Computed values

K₂CuIn₃Se₆ in No. 15 by r²SCAN0 → calculated direct gap Eg^dir 2.90 eV
TlTaS3 in Pnma by r²SCANh → calculated direct gap Eg^dir 1.24 eV [experiment: band gap = 0.78 eV (chain structure of edge-sharing double octahedra, powder, optical measurement)]
Th₃Si₂ in No. 127 by rVV10 → magnetization M 0.00 Bohr magnetons per atom
NaClO3 in P213 by B3LYP → cell length a 6.649 Å [experiment: a = 6.58 Å (G0_1 (NaClO3 type), diffraction)]
RhSn₂ in No. 140 by r2SCAN meta-GGA → heat of formation -0.35 eV atom⁻¹
La₂O₂Te in No. 139 by r²SCAN0 → cell length a 4.120 Å, c-axis lattice parameter 13.133 Å [experiment: a = 4.113, c = 13.08 Å (diffraction)]
Au in No. 225 by r²SCAN+D3 → longitudinal sound speed 3.20 km s⁻¹, vT 1.07 km s⁻¹, θD 139 K [experiment: longitudinal speed of sound = 3.24 km/s (approximate), transverse speed of sound = 1200 m/s (293 K, hard-drawn), Debye temperature = 175 K (from electrical resistivity)]
La3LuSe6 in Pnnm by PBE0 → cell length a 14.728 Å, lattice parameter b 17.734 Å, c-axis lattice parameter 4.179 Å [experiment: a = 14.62, b = 17.574, c = 4.154 Å (193 K, diffraction, on the paper's own axes)]
ilmenite NiTiO₃ in No. 148 by revPBE → calculated band gap 1.32 eV
L12 YPt3 in Pm-3m by MACE-MPA-0 (a learned potential that was trained on PBE), at its own relaxed structure and not DFT's → heat of formation -0.99 eV atom⁻¹ [experiment: formation enthalpy = -348 kJ/mol (give or take 0.021, by direct synthesis calorimetry)]
Pb₃BiV₃O₁₂ in No. 9 by PBE0 → calculated direct gap Eg^dir 4.71 eV
Sr3Cu2Sc2O5S2 in I4/mmm, on the r2SCAN structure by DD-RSH-CAM with spin-orbit coupling → calculated band gap 4.05 eV [experiment: band gap = 3.14 eV (undoped)]
Bi2Mo3O12 in P21/c by r²SCAN+D4 → calculated direct gap Eg^dir 2.86 eV [experiment: band gap = 2.88 eV]
zinc-blende BSb by RPBE → heat of formation 0.35 eV atom⁻¹
Ni3P in I-4 by r2SCAN meta-GGA → magnetization M 0.00 Bohr magnetons per atom
rhombohedral PrAlO₃ by PBE+D3 → volume per atom 10.8 Å³ per atom [experiment: volume = 10.78 Å³/atom (diffraction)]
K₂Cd(CN)₄ in No. 227 by B3LYP → cell length a 13.074 Å [experiment: a = 12.87 Å (H1_1 (spinel type), diffraction)]
monoclinic As₂Te₃ by r²SCANh → calculated band gap 0.76 eV [experiment: band gap = 1.0 eV (monoclinic, 0 K)]
rock-salt SrTe by vdW-DF3-opt2 → stiffness matrix element C33 88.4 GPa, stiffness matrix element C44 15.1 GPa, stiffness matrix element C66 15.1 GPa
MgO in No. 225 by SCAN (remark: without LO-TO splitting) → ω_max(Γ) 404 cm^-1 [experiment: highest zone-centre phonon = 401 cm⁻¹ (rocksalt, powder, IR absorption)]
rock-salt PrAs by r²SCAN+rVV10 → volume per atom 27.9 Å³ per atom [experiment: volume = 26.96 Å³/atom (diffraction)]
alpha-WB in I41/amd by BEEF-vdW → G_iso 204 GPa, polycrystalline Young's modulus E 511 GPa, Poisson's ratio (polycrystalline average) 0.252, stiffness matrix element C11 558 GPa, stiffness matrix element C12 236 GPa, stiffness matrix element C13 232 GPa [experiment: WB (β, orthorhombic Bf CrB-type, Cmcm): Young's modulus = 608 GPa]
BaEr2ZnO5 in Pnma by RPBE → ε(0) 25.2 [experiment: static permittivity = 16.3 (ceramic, at 9.9 GHz)]
TmNi₂B₂C in No. 139 by PBE0 (remark: 4f moments left out) → magnetization M 0.05 Bohr magnetons per atom